First-principles data

AgI₂In₄LiSe₆ in P1, triclinic; HSE06; calculated band gap 1.78 eV
AgF in P63/mmc, (10-10) surface, 13.2 Å film; r2SCAN+SOC; calculated band gap 0.00 eV; vs measured: bulk AgF (Fm-3m): band gap 2.8 eV (4.8 K)
Au₅Ta (010) surface in Amm2, orthorhombic, slab thickness = 4.2 Å; HSE06; calculated band gap 0.00 eV
KTaO₃ (potassium tantalate) in C2/c, monoclinic, (110) surface, slab thickness = 7.8 Å; vdW-DF; calculated band gap 3.43 eV; vs measured: bulk KTaO3 (perovskite, Pm-3m): band gap 3.5 eV
Ag₃PdSc₄ (110) surface in P4/mmm, tetragonal, slab thickness = 4.7 Å; HSE03; calculated band gap 0.00 eV
NbPd₈ (100) surface in I4/mmm, tetragonal, slab thickness = 8.2 Å; HSE06; calculated band gap 0.00 eV
CHf₂Ni (110) surface in Cmcm, orthorhombic, slab thickness = 16.4 Å; HSE06; calculated band gap 0.00 eV
SrSiO₃ (strontium metasilicate) in Pna2₁, orthorhombic, (010) surface, slab thickness = 22.5 Å; PBEsol; calculated band gap 4.01 eV